1. B1 NbC, -0.8% (001) biaxial strain: PBE density of states within about 0.2 eV of the Fermi level 0.366 states/eV per atom, mean Fermi velocity 8.094 10⁵ m/s, energy relative to the unstrained cell 3.418 meV/atom, mean in-plane stress, positive in tension -6.145 GPa
2. CoAl₃ (Pm3̄m), uniaxially strained by +3% along [111]: PBE lowest optical phonon at the zone centre (negative if imaginary) 99.81 cm⁻¹
3. tetragonal ZrO₂: PET-OMAD-S (machine-learned potential) (remark: without LO-TO splitting) top optical phonon 632 cm-1; vs expt.: highest zone-centre phonon 648 cm⁻¹ (tetragonal, powder, Raman spectroscopy)
4. TaNbN₂ (Ama2): SevenNet-l3i5 (machine-learned potential) bulk modulus 335 GPa
5. TaW2N3 (P-6m2), -1% uniaxial strain along [0001]: PBEsol mean transverse strain 0.282 %
6. Ta2W2S5Se3 (Cm): optB88-vdW density of states within about 0.4 eV of the Fermi level 0.406 states/eV per atom
7. TiNbCu3 (I4mm), +1.5% biaxial strain in the (001) plane: PBEsol net moment 0.04 μB/atom
8. GaYO₃ (P3m1): PBEsol (remark: without LO-TO splitting) top optical phonon 667 cm-1
9. ZrWTi₂N₄ (P3̄m1), [11̄00]–[112̄0] shear strain: +6.75%: PBEsol density of states within about 0.2 eV of the Fermi level 0.549 states/eV per atom, energy relative to the unstrained cell 24.59 meV/atom, shear stress 11.48 GPa
10. TaWCo₆ (P4/mmm), -3.6% (001) biaxial strain: SevenNet-0 (machine-learned potential) volume 11.6 Å³/atom
11. NbTi₃O₈ (C222): MACE-MPA-0 (machine-learned potential) lowest optical phonon at the zone centre (negative if imaginary) 67.11 cm⁻¹
12. FePtNi₆ (P4/mmm): WC net moment 0.83 μB/atom